Simulation summary

Calculations on GaBP2 [P3m1] with DFT (PBEsol) (remark: doubtful: the gap is so narrow that the bands may be inverted) yield an electron effective mass of 0.32 mₑ. Calculations on orthorhombic LiLaCdP2 [Pmmm] with DFT (r2SCAN) yield an atomic volume of 20.0 A^3/atom. Calculations on orthorhombic ZrGe3O8 [C222] (biaxial ε_∥ = -2%, (100) plane) with DFT (PBEsol) yield an electron effective mass of 0.40 mₑ. Calculations on a 2D form of ordered Al0.625Ga0.375Te0.5Se0.5 (+1.6% equibiaxial in-plane strain) with DFT (PBEsol) yield a mean nearest-neighbour distance of 2.532 angstrom, a separation of the outermost nuclei along the surface normal of 4.921 angstrom, a shortest Al–neighbor distance in the first coordination shell of 2.489 angstrom and a longest Al bond length in the first coordination shell of 2.645 angstrom. Calculations on Ti2C [Fd-3m] (+1.5% biaxial strain in the (001) plane) with DFT (PBE) yield an atomic volume of 13.6 A^3/atom. With DFT (PBEsol), we obtain for Pt2Al3 [P-3m1] (at 12 GPa) a calculated energy gap of 0.00 eV. With DFT (r2SCAN), we obtain for monoclinic NbMo5N6 [C2/m] (+1.5% [001] uniaxial strain) a DOS near E_F (about ±0.4 eV) of 0.430 states/eV per atom, an elastic strain energy of 4.268 meV/atom and an applied uniaxial stress (σ > 0 for tension) of 8.887 GPa. With DFT (r2SCAN), we obtain for α′-NaV2O5 a calculated energy gap of 0.53 eV. Experiment gives it an optical gap of 0.9 eV (single crystal, 300 K, ellipsometry). With HSEsol, we obtain for Al2O3 [R-3] a calculated E_g (direct) of 7.709 eV. Experimentally, Al2O3 (R-3c) has a band gap of 8.8 eV. With DFT (PBE), we obtain for B1 silver(I) chloride (relaxed from the rocksalt structure) an atomic volume of 22.4 A^3/atom. When it is measured, the volume is 21.33 Å³/atom (diffraction). Calculations on monoclinic ordered W0.75Mo0.25Se1.25Te0.75 [Pm] (+1.8% [010]/[001] shear strain) with PBE+D3(BJ) yield a calculated energy gap of 0.73 eV. Calculations on orthorhombic MnFePtCo [Pmmm] with DFT (PBE) yield a DOS near E_F (about ±0.2 eV) of 0.813 states/eV per atom, a degree of spin polarisation around E_F of -52.07 % and a maximum local spin moment of 3.483 μ_B. With DFT (PBE), we obtain for Ni2AlO4 [Fd-3m] a DOS near E_F (about ±0.4 eV) of 0.489 states/eV per atom, a degree of spin polarisation around E_F of 80.31 % and a maximum local spin moment of 1.205 μ_B. With vdW-DF, we obtain for anatase hafnium dioxide [I41/amd] (biaxial ε_∥ = +0.5%, (001) plane) a calculated energy gap of 4.32 eV. Measurements on unstrained HfO2 (amorphous) find a band gap of 5.7 eV (electron energy loss spectroscopy). Calculations on trigonal ordered Si0.5Ge0.25Sn0.25 [P3m1] with DFT (r2SCAN) yield an atomic volume of 24.0 A^3/atom. With PET-OMat-S (machine-learned potential), we obtain for orthorhombic ScAlNb2O8 [C222] (biaxial ε_∥ = +2.4%, (010) plane) an atomic volume of 13.0 A^3/atom. Calculations on tetragonal HgPbSTe [P4/mmm] (pressure: 1.5 GPa) with PET-OMat-S (machine-learned potential) yield an atomic volume of 27.9 A^3/atom. Calculations on rhombohedral PbZn4SeTe4 [R3m] with hybrid DFT (HSE06) yield a calculated E_g (direct) of 1.459 eV. With PET-MAD-S 1.6 (machine-learned potential), we obtain for orthorhombic ordered Ta0.5Nb0.5P [Imm2] a compression modulus of 170 GPa. Calculations on orthorhombic LiHgPO4 [Pnma] with DFT (PBEsol) yield a calculated density of 5.939 g/cm³, a mean nearest-neighbour distance of 1.731 angstrom, a unit cell dimension a of 11.00 angstrom, a b-axis lattice constant of 6.402 angstrom, a lattice parameter c of 4.806 angstrom and a ⟨d⟩ from the Hg site to its 6 NNs of 2.370 angstrom. Calculations on orthorhombic TiVO4 [Pmmm] (biaxial ε_∥ = -1%, (001) plane) with DFT (PBEsol) yield a net magnetization of 0.17 μ_B/atom. With PBE0@PBE, we obtain for ZnGaAlO4 [Imma] (+3% biaxial strain in the (100) plane) a calculated E_g (direct) of 5.272 eV. With DFT (PBEsol), we obtain for cubic Ni3O4 [Fd-3m] (pressure: 8 GPa) (remark: doubtful) a maximum local spin moment of 0.900 μ_B. Calculations on Zn6SSe5 [R3] with DFT (PBEsol) yield an E_form of -0.69 eV atom⁻¹. With PET-OMAD-S (machine-learned potential), we obtain for CsCl-type ruthenium aluminide (-4.5% [001] uniaxial strain, lateral dimensions fixed) an elastic strain energy of 27.91 meV/atom and an applied uniaxial stress (σ > 0 for tension) of -16.20 GPa. With DFT (PBE), we obtain for orthorhombic ordered WSe1.5Te0.5 [Imm2] (biaxial ε_∥ = -2.4%, (010) plane) a calculated energy gap of 0.56 eV. With DFT (PBEsol), we obtain for trigonal HfZr3Ti2N6 [P-3m1] (+3% [11-20] uniaxial strain, lateral dimensions fixed) a DOS near E_F (about ±0.4 eV) of 0.356 states/eV per atom, an elastic strain energy of 13.79 meV/atom and an applied uniaxial stress (σ > 0 for tension) of 13.27 GPa. With revPBE+D3(BJ), we obtain for rhombohedral GeSb2Se4 [R-3m] (remark: doubtful) a DOS near E_F (about ±0.2 eV) of 0.354 states/eV per atom. With WC, we obtain for zinc-blende Si0.5Ge0.5 [F-43m] an atomic volume of 21.2 A^3/atom. Calculations on 2H-YCuO2 [P63/mmc] (at 9 GPa) with DFT (PBE) (remark: doubtful) yield a harmonic average of the effective mass of holes over crystal directions of 6.707 mₑ. Calculations on rhombohedral AlGaCO [R3m] (pressure: 5 GPa) with MACE-MPA-0 (machine-learned potential) yield an atomic volume of 11.8 A^3/atom. With r2SCAN+rVV10, we obtain for monoclinic CrFeCl4 [Cm] (biaxial ε_∥ = +2.4%, (001) plane) a DOS near E_F (about ±0.2 eV) of 0.564 states/eV per atom, a degree of spin polarisation around E_F of -58.46 % and a maximum local spin moment of 3.747 μ_B.